Computed values

Compound & Space group & Case & Functional & Remark & Result & experiment \\
\hline
W$_{7}$OsSr$_{16}$O$_{40}$ & P1 & - & r2SCANh & - & calculated band gap with spin-orbit coupling 1.34 eV; density 6.68 g/cm³; energy above competing phases 11 meV/atom & - \\
HfY$_{13}$Ge$_{7}$Se$_{7}$ & P$\bar{1}$ & - & HSE06 hybrid DFT & - & energy of formation -1.55 eV/atom & - \\
Mn8CoNi3Al4 & P-43m & - & r2SCAN meta-GGA & - & energy of formation -0.31 eV/atom & - \\
LiGa3Te5 & P213 & - & r2SCAN+rVV10 & - & shear modulus 19 GPa; Young's modulus 48 GPa & - \\
AlAgSiS$_{4}$ & I$\bar{4}$ & (100) face, slab: large & the study of adsorption in HSE06+D4 (starting from r2SCAN's structures) & - & adsorption energy of CO by HSE06+D4 -0.78 eV & - \\
stishovite (SiO2) & P42/mnm & - & r2SCAN0 & - & energy of formation -2.96 eV/atom & formation enthalpy -874.4 kJ/mol (stishovite, 298 K) \\
LaB3C3 & Pm-3n & - & r2SCAN meta-GGA & - & density 5.81 g/cm³; cohesive energy 6.59 eV/atom & - \\
Mg8Hg4Ti8O11 & P-3m1 & - & r2SCAN meta-GGA & - & energy of formation -2.08 eV/atom & - \\
WHfC$_{2}$ & I4$_{1}$/amd & - & r2SCAN meta-GGA & - & net moment 0.00 μB/atom & - \\
AlBeSm$_{3}$O$_{7}$ & P6$_{3}$ & - & r2SCAN meta-GGA & - & energy of formation -3.50 eV/atom & - \\
Zn4In3Ga3As6Te4 & P1 & - & r2SCAN+rVV10 & - & bulk modulus 60 GPa & - \\
BeCo$_{4}$GeB$_{2}$ & I4/mcm & (001) face, slab: large & RPBE & - & adsorption energy of COOH by RPBE -0.53 eV; adsorption energy of HCOO by RPBE -0.77 eV; adsorption energy of COOH less that of HCOO by RPBE 0.24 eV & - \\
SrLa15Ni8O32 & P1 & - & r2SCAN+U & the magnetic order is undecided & net moment 0.05 μB/atom & - \\
NiCu$_{8}$Ca$_{7}$O$_{16}$ & Amm2 & - & r2SCAN+U & - & volume 11.6 Å³/atom & - \\
TaAcO$_{4}$ & Cmc2$_{1}$ & - & DFT (PBEsol) & - & bulk modulus 143 GPa & - \\
BaSrCu2 & Pmmn & - & r2SCAN meta-GGA & - & bulk modulus 13 GPa & - \\
CuYBaTe$_{3}$ & Cmcm & - & r2SCAN meta-GGA & - & volume 31.6 Å³/atom & volume 30.44 Å³/atom (diffraction) \\
Ir$_{5}$La & P6/mmm & - & r2SCAN meta-GGA & - & volume 17.8 Å³/atom & volume 17.63 Å³/atom (diffraction) \\
PdMg$_{9}$Si$_{10}$P$_{20}$ & I$\bar{4}$ & - & DD-r2SCANH with spin-orbit coupling & - & calculated band gap 1.21 eV & - \\
K$_{6}$PdPtH$_{2}$S$_{4}$O$_{12}$Cl$_{4}$ & P1 & - & an optimally tuned hybrid (PBE-based, with a spin-orbit correction) & - & calculated excess of the least direct gap over the band gap, by the optimally tuned hybrid 0.02 eV & - \\
La4V3SiO16 & P1 & - & r2SCAN+U & - & volume 13.8 Å³/atom & - \\
K$_{3}$GeTe$_{3}$ & C2/c & - & r2SCAN+rVV10 & - & density 3.70 g/cm³; energy above competing phases -48 meV/atom; cohesive energy 3.00 eV/atom & - \\
Zr2C & R-3m & (10-17) surface & r2SCAN+rVV10 & - & work function 3.44 eV & - \\
Rb$_{3}$Bi$_{2}$P$_{3}$O$_{12}$ & C2/c & - & derived from HSE06, and from the study of self-trapping (r2SCAN, with the carrier's self-interaction removed), with any spin-orbit correction & - & calculated band gap, with any spin-orbit shift, less the depth of the self-trapped electron's level 1.55 eV & - \\